trigonal CdMg3S3Te [P3m1, no. 156] / HSE06@PBE / calculated minimum direct energy gap: 1.743 eV
monoclinic CdCoSeTe [Cm, no. 8] / DFT-PBE (remark: doubtful: it includes the strain energy of another functional's geometry) / E_f: -0.16 eV atom⁻¹
Hf2N [P42/mnm], +3% uniaxial strain along [001] / CHGNet 0.3.0 (machine-learned potential) / mean atomic volume: 15.7 Å^3/atom
tetragonal AuPdNi2 [I-4m2, no. 119] / DFT (LDA) / net magnetic moment μ: 0.34 μB/atom
α-LiSiNO, -3.6% uniaxial strain along [010], other dimensions held / HSE06@PBE / calculated band gap: 7.16 eV
LiScRu2O6 [I-42m] / WC / E_f: -1.73 eV atom⁻¹
cinnabar HgTe / DFT (LDA) (remark: doubtful) / electron effective mass m*: 0.96 m_0; vs measured: HgTe (F-43m): electron mass = 0.029 m_e (2e+15 carriers per cm³, bulk)
orthorhombic CuGaAl [Fmmm, no. 69], +3% biaxial strain in the (001) plane / PBEsol+SOC / calculated band gap: 0.00 eV
C40 MoSi2, +2% biaxial strain in the (0001) plane / PET-OMat-S (machine-learned potential) / mean atomic volume: 13.9 Å^3/atom; vs measured: unstrained MoSi2 (I4/mmm): volume = 13.42 Å³/atom (diffraction)
rhombohedral ScGaZnO4 [R3m, no. 160] / DFT-PBE / mean atomic volume: 11.6 Å^3/atom
hexagonal WMo3O8 [P-6m2, no. 187] / DFT (LDA) (remark: doubtful: it includes the strain energy of another functional's geometry) / E_f: -2.26 eV atom⁻¹
tetragonal Sr2ZrSnO6 [P4/m, no. 83], +1% biaxial strain in the (001) plane / AM05 / hole conductivity effective mass (directional harmonic mean): 1.157 m_0
trigonal CdZnSe2 [P3m1, no. 156] / PBE+D3(BJ) / mean atomic volume: 25.8 Å^3/atom
trigonal LaScO3 [P3m1, no. 156], on the lattice of LaYO3 / DFT-PBEsol / frequency of the lowest Γ-point optical mode (negative values denote imaginary frequencies): 115.9 cm^-1 / average ε∞: 4.957 / zero-frequency electronic refractive index (directional average): 2.227 / birefringence n∥ − n⊥ relative to the optic axis: -0.041; vs measured: LaScO3 (Pnma): refractive index = 2.11 (film, ellipsometry at 400 nm)
orthorhombic TaSbO5 [Amm2, no. 38] / DFT-PBE / relative energy vs. Pmma ordering: -6.079 meV per atom
tetragonal Hf2Zr3O10 [I4/mmm, no. 139], +3.6% biaxial strain in the (001) plane / MACE-MPA-0 (machine-learned potential) / mean atomic volume: 11.9 Å^3/atom
Mg2HgSn2S5 [I4/mmm] / vdW-DF-cx (remark: doubtful) / density of states within about 0.2 eV of the Fermi energy: 0.182 states/eV per atom
orthorhombic AgCoSnO4 [Imma, no. 74] / PBE+U / E_f: -1.36 eV atom⁻¹
monoclinic PdPt2NiSi4 [Pm, no. 6], at 2 GPa / DFT-r2SCAN / mean atomic volume: 14.1 Å^3/atom
cubic Zr3SiO8 [P-43m, no. 215], +3.6% uniaxial strain along [110], other dimensions held / DFT-r2SCAN / electron effective mass m*: 2.82 m_0
tetragonal YRu2Si2 [I4/mmm, no. 139] / DFT (LDA) / density of states within about 0.2 eV of the Fermi energy: 0.505 states/eV per atom
rhombohedral HfZrTiTe6 [R3, no. 146] / MS2 / density of states within about 0.2 eV of the Fermi energy: 0.355 states/eV per atom
cubic CsPbBr3 / DFT-PBEsol / electron effective mass m*: 0.19 m_0
MgPbO2 [P4/nmm], +0.8% uniaxial strain along [001] / PET-OMAD-S (machine-learned potential) / mean atomic volume: 18.0 Å^3/atom
hexagonal V2S3Se [P-6m2, no. 187], P-6m2 order with 20% unlike pairs / PET-OMat-S (machine-learned potential) (remark: doubtful: it includes the strain energy of another functional's geometry) / relative energy vs. P3m1 ordering: -0.938 meV per atom
Zr4Al2CN [P-3m1], -1.5% uniaxial strain along [11-20] / PET-OMat-S (machine-learned potential) / strain energy Es: 2.464 meV per atom / uniaxial tensile stress (negative in compression): -3.135 GPa
Tl2AlGaSe2Te2, atomically thin sheet / DFT-PBE / hole conductivity effective mass (directional harmonic mean): 0.234 m_0
monoclinic Pb2Ge2C [Cm, no. 8] / PET-OMAD-S (machine-learned potential) / compression modulus: 31 GPa
monoclinic InAl5P6 [Cm, no. 8] / PET-OMat-S (machine-learned potential) / G_VRH: 43.56 GPa / Young's modulus (Voigt–Reuss–Hill average): 110.2 GPa / polycrystalline Poisson's ratio ν (Hill average): 0.265 / empirical-model Hv: 6.577 GPa / vL (polycrystal): 7.001 km/s / transverse acoustic velocity vT in polycrystalline form: 3.961 km/s
Mn2PI [R-3m] / SevenNet-0 (machine-learned potential) (remark: not the ground state; doubtful: it relaxed to a cell whose proportions differ from the given one's by over 8%) / compression modulus: 44 GPa
monoclinic ScGa2AlO6 [Cm, no. 8], at 3 GPa / DFT-PBE / hole conductivity effective mass (directional harmonic mean): 2.801 m_0
rhombohedral Ti4C3N [R-3m, no. 166] / DFT-PBEsol / density of states within about 0.2 eV of the Fermi energy: 0.204 states/eV per atom